MgGa2TeSe3 in P1, No. 1 by r2SCAN -> static k value 9.2
K2Rb2SeTe in R3m by r2SCAN -> static k value 5.8
La4S2TeSeH4 in C2/m, +2.4% biaxial strain in the (001) plane by PBEsol -> static k value 16.0
Cs2HfBr6 in P-3m1, No. 164 by PBEsol -> static k value 8.4
Rb4AuCl3 in Cmmm by PBEsol -> static k value 5.8
MgCN2 in R-3m, No. 166, -2% biaxial strain parallel to (0001) by r2SCAN -> static k value 7.7
R-Nb2O5, -2% [001] uniaxial strain by PBEsol -> static k value 53.4; vs measured: unstrained Nb2O5 (amorphous): static permittivity = 41.4 (ac value)
B3As2Sb in Imm2 by PBEsol -> static k value 10.8
PbCd5Te3S3 in P1 by PBEsol (remark: doubtful) -> static k value 12.7
SrAl2S4 in I422, No. 97, +1.6% biaxial (110) strain at constant perpendicular cell length by r²SCAN+D3(BJ) -> static k value 8.9
Ruddlesden-Popper Sr2TiO4 in I4/mmm, +2.4% shear strain between [110] and [001] by r²SCAN+D3(BJ)-ATM -> static k value 53.4; vs measured: unstrained Sr2TiO4 (I4/mmm): static permittivity = 50
InGaAlP3 in P63mc, No. 186 by r2SCAN -> static k value 11.0
CsRbZnSe in F-43m by r²SCAN+D3(BJ)-ATM -> static k value 17.8
CsMg4PAs2 in P4/mmm, No. 123, at 3 GPa by r²SCAN+D3(BJ) -> static k value 10.6
Ra2SrS3 in Immm, No. 71 by r2SCAN -> static k value 14.0
LaY2LuO6 in P3m1, -1.5% biaxial strain in the (0001) plane by PBEsol -> static k value 20.6
MgSnO3 in P21/m, No. 11 by PBEsol -> static k value 8.3; vs measured: MgSnO3 (phase not stated): static permittivity = 33 (ceramic, 293 K, at 1 MHz)
TiSn2O6 in P-31m by r2SCAN -> static k value 33.3
HfZrO4 in Pc by r2SCAN -> static k value 18.8; vs measured: Hf0.5Zr0.5O2 (ferroelectric orthorhombic, Pca21): static permittivity = 40 (film, 10 nm, C-V measurement)
Ti2Pd2GeSi in R3m, No. 160, -1.2% biaxial strain parallel to (0001) by PBEsol (remark: doubtful) -> static k value 25.5
Rb2ThPbS4 in P2/m, No. 10 by r2SCAN -> static k value 17.4
AgCNS in R3m, No. 160, +1% [1-100] uniaxial strain by r2SCAN -> static k value 6.3
Au2SbAsS4 in P1, -3% biaxial strain in the (010) plane, other dimensions held by PBEsol (remark: doubtful) -> static k value 22.6
MgCd5S6 in Cm, No. 8 by PBEsol -> static k value 9.1
Ca4PNBr2 in P2/m by PBEsol (remark: doubtful) -> static k value 18.3
K2InBiCl6 in R3, +3.38% shear strain between [11-20] and [0001] by r2SCAN -> static k value 18.4
LiLu2NbO6 in R3, No. 146 by PBEsol -> static k value 17.1
NaGeH3 in P21/m, No. 11 by r²SCAN+D3(BJ)-ATM -> static k value 8.3
Bi2Se3 in P21/m, No. 11 by PBEsol (remark: doubtful) -> static k value 51.6; vs measured: Bi2Se3 (R-3m): static permittivity = 113 (in the basal plane)
RbNa2TaSe4 in I-42m, at 4 GPa by r2SCAN -> static k value 9.2
YCuOSe in P4/nmm, No. 129, at 7.5 GPa by r2SCAN -> static k value 15.1
BeMg3Te4 in Cm by PBEsol -> static k value 8.5